First-principles data

(100) α-LiNOSi surface, 5.2 Å thin film
functional: WC
calculated smallest direct gap: 3.551 eV

(10-10) Mg6S3SeTe2 surface (P31m), 6.4 Å thin film
functional: HSE06@PBE
calculated smallest direct gap: 3.437 eV

tin oxide SnO2 (P3_221)
functional: HSE06@PBE
calculated smallest direct gap: 3.446 eV
measured: SnO2 (tetragonal, P42/mnm): band gap = 3.6 eV

(111) c-Si surface, 9.5 Å film with H-terminated surfaces
functional: HSE06
calculated smallest direct gap: 2.488 eV
measured: bulk Si (diamond, Fd-3m): smallest direct gap = 3.35 eV (0 K, at zone centre)

InAl2As3 (Imm2), (010) surface, 6.2 Å film
functional: HSEsol
calculated smallest direct gap: 1.310 eV

AlInO3 (P63/mmc), (10-10) surface, 11.4 Å film
functional: HSE06@PBE
calculated smallest direct gap: 3.031 eV

rubidium yttrium cadmium arsenide RbYCdAs2 (Cmc2_1), (010) surface, 15.0 Å thin film
functional: PBE0@PBE
calculated smallest direct gap: 1.617 eV

scandium indium nitride Sc2InN3 (P-3m1), (10-10) surface, 11.1 Å thin film
functional: RPBE
calculated smallest direct gap: 0.485 eV

tungsten molybdenum sulfide W2MoS6 (Cm), two-dimensional (2D) nanosheet, layer count 1
functional: HSE06@PBE
calculated smallest direct gap: 2.434 eV

AlB2GaN4 (P3m1)
functional: PBE0@PBE
calculated smallest direct gap: 5.945 eV

rh-In2O3
functional: rVV10
calculated smallest direct gap: 1.130 eV
measured: In2O3 (cubic, Ia-3): band gap = 2.8 eV

low quartz (O2Si), (0001) surface, 9.1 Å thin film
functional: PBEsol
calculated smallest direct gap: 3.782 eV
measured: bulk O2Si (P42/mnm): optical gap = 8.75 eV (single crystal, 290 K, optical absorption threshold)

palladium fluoride PdF2 (Pa-3), (001) surface, 5.3 Å thin film
functional: PBEsol
remark: doubtful: the cells may differ in a second way, such as a distortion that only some of them made, so their differences needn't come from the stated change
calculated smallest direct gap: 0.481 eV

GeSiO4 (Cmmm), (100) surface, 15.3 Å film
functional: HSEsol
calculated smallest direct gap: 4.333 eV

2H-MoTe2
functional: rev-vdW-DF2
calculated smallest direct gap: 1.026 eV
measured: smallest direct gap = 1.03 eV (room-temperature photoluminescence)

ordered Zr0.5Ti0.5O2 (C2/m)
functional: PBE
calculated smallest direct gap: 2.882 eV
measured: Zr0.5Ti0.5O2 (alloy, Pbcn): band gap = 3.65 eV (diffuse reflectance at room temperature)

potassium magnesium chloride K2MgCl4 (I4/mmm), (100) surface, 9.8 Å thin film
functional: PBEsol
calculated smallest direct gap: 4.891 eV

chalcopyrite CuInSe2 (I-42d), (110) surface, 4.2 Å film
functional: PBE+D3
calculated smallest direct gap: 1.296 eV
measured: bulk CuInSe2 (chalcopyrite, I-42d): band gap = 1.02 eV (300 K)

SnGe4SeTe4 (R3m), (11-20) surface, 8.4 Å film
functional: HSE03
calculated smallest direct gap: 1.188 eV

BiGeSbTe4 (R3m), two-dimensional (2D) nanosheet, layer count 1
functional: HSE06@PBE
calculated smallest direct gap: 1.305 eV
measured: bulk BiGeSbTe4 (trigonal, R-3m): band gap = 0.2 eV

Ge5P6Si (Cm), two-dimensional (2D) nanosheet, 2-layer slab
functional: HSE06@PBE
calculated smallest direct gap: 1.518 eV

akimotoite (MgO3Si)
functional: HSE06@PBE
calculated smallest direct gap: 8.502 eV
measured: MgO3Si (enstatite, Pbca): band gap = 8.8 eV (300 K, normal-incidence specular reflectance)

(10-10) wurtzite AlP surface, 6.7 Å thin film
functional: HSE06
calculated smallest direct gap: 2.963 eV
measured: bulk AlP (phase not stated): smallest direct gap = 3.62 eV (77 K)

trigonal Te (P3_221)
functional: PBE
calculated smallest direct gap: 0.192 eV
measured: band gap = 0.33 eV (298 K)